Calculated properties

With DFT (PBEsol), we obtain for C3 Si2 Zr1 (Imm2) a bulk elastic modulus of 187 GPa.

Calculations on B4 Ni1 W3 (Cm) with DFT (PBEsol) yield an E$_{f}$ of -0.32 eV/atom.

Calculations on Be1 Mg4 S1 Se4 (R3m) with DFT (PBEsol) (remark: without LO-TO splitting) yield a maximum zone-center phonon frequency (no LO-TO splitting) of 524 cm⁻¹.

With DFT (PBEsol), we obtain for Cu1 Pt5 (Cmmm) a lowest optical phonon frequency at Γ (imaginary shown as negative) of 99.10 cm⁻¹.

Calculations on InAu2AsS4 (P1) (on the lattice of InAu2AsSe4) with GW (G₀W₀@PBE) yield a calculated energy gap of 1.98 eV.

With r2SCAN+D3(BJ)-ATM+SOC, we obtain for Ag2 F6 Rb1 Rh1 (R-3) (biaxial ε$_{∥}$ = +1.6%, (11-20) plane) an energy relative to the unstrained structure of 1.025 meV/atom and an average in-plane stress (tensile positive) of 0.630 GPa.

Calculations on Ca1 Ga4 (I4/mmm) with r2SCAN meta-GGA yield a calculated energy gap of 0.00 eV.

Calculations on Ge3 O8 Si1 (P-4) (biaxial ε$_{∥}$ = +1.2%, (001) plane) with r2SCAN50 yield a V/N of 16.1 Å³ per atom.

With HSE06 hybrid DFT, we obtain for N3 W2 Zr1 (Cm) (remark: doubtful: it includes the strain energy of another functional's geometry) an E$_{f}$ of -0.68 eV/atom.

Calculations on Cr1 Rh4 (I4/m) (uniaxial strain ∥ [100]: -1%) with r2SCAN meta-GGA yield a lowest optical phonon frequency at Γ (imaginary shown as negative) of 164.0 cm⁻¹.

With PBEsol+SOC, we obtain for Sr2GaGe (Amm2) (on the lattice of Ca2GaGe) a density of states N(E) averaged over approximately E$_{F}$ ± 0.2 eV of 0.461 states/eV per atom and a mean Fermi velocity ⟨v$_{F}$⟩ of 2.776 10⁵ m/s.

With TASK, we obtain for PbPtS3Se (C2/m) a calculated energy gap of 0.39 eV.

With HSE06 hybrid DFT, we obtain for Co1 Ni3 Sc6 Zn2 (I4mm) (under biaxial strain of +1.6% in the (001) plane, other dimensions fixed) a density of states N(E) averaged over approximately E$_{F}$ ± 0.4 eV of 0.502 states/eV per atom, an energy relative to the unstrained structure of 6.256 meV/atom and an average in-plane stress (tensile positive) of 3.678 GPa.

Calculations on Ba1 Ca1 Ni1 (P2$_{1}$/m) (uniaxial strain ∥ [100]: +2%) with DFT (PBEsol) yield an energy relative to the unstrained structure of 0.752 meV/atom and a uniaxial stress (tension positive) of 0.346 GPa.

Calculations on Ge1 La2 Rh3 (R-3m) with LAK (remark: doubtful: it includes the strain energy of another functional's geometry) yield an E$_{f}$ of -0.83 eV/atom.

With rev-vdW-DF2, we obtain for ZrTiMoCu (F-43m) a density of states N(E) averaged over approximately E$_{F}$ ± 0.2 eV of 0.784 states/eV per atom and a mean Fermi velocity ⟨v$_{F}$⟩ of 3.596 10⁵ m/s.

Calculations on F6 Na2 Sn1 (P-31m) with DFT (PBEsol) yield a V/N of 13.8 Å³ per atom.

Calculations on Bi2O2Te (I4/mmm) (+1.6% biaxial strain in the (110) plane, other dimensions held) with HSE06 hybrid DFT yield a lowest optical phonon frequency at Γ (imaginary shown as negative) of -36.18 cm⁻¹.

With HSE06+D3(BJ), we obtain for Nb1 S4 Te2 W2 (Cm) a calculated energy gap of 0.00 eV.

Calculations on Hf2 Na2 O5 (C2/m) (uniaxial strain ∥ [100]: -0.75%) with HSE06+BSE yield a lowest direct exciton binding energy of 0.691 eV, a lowest optically allowed excitonic transition energy of 4.337 eV and a BSE refractive index at 589 nm of 1.836.

With DFT (PBEsol), we obtain for La2TeSeHF (Imm2) a transverse sound velocity v$_{t}$ of the polycrystalline aggregate of 2.626 km/s and a θ$_{D}$ from elastic constants of 313.2 K.

With r2SCAN meta-GGA, we obtain for B2 Ba1 Hf1 O6 (R-3) a V/N of 13.0 Å³ per atom. Measurements on B2 Ba1 Hf1 O6 (R3c) find a volume of 13.00 Å³/atom (295 K, diffraction).

Calculations on Ga1 Pt2 Sr1 Ti1 (I-4m2) with rSCAN yield a density of states N(E) averaged over approximately E$_{F}$ ± 0.2 eV of 0.947 states/eV per atom.

With SevenNet-0 (machine-learned potential), we obtain for Be2 S1 Se4 Zn3 (R3m) a C44 of 25.81 GPa, a Poisson's ratio (Voigt–Reuss–Hill average) of 0.304, a longitudinal sound speed in the polycrystalline material of 4.830 km/s, a transverse sound velocity v$_{t}$ of the polycrystalline aggregate of 2.561 km/s and a θ$_{D}$ from elastic constants of 311.3 K.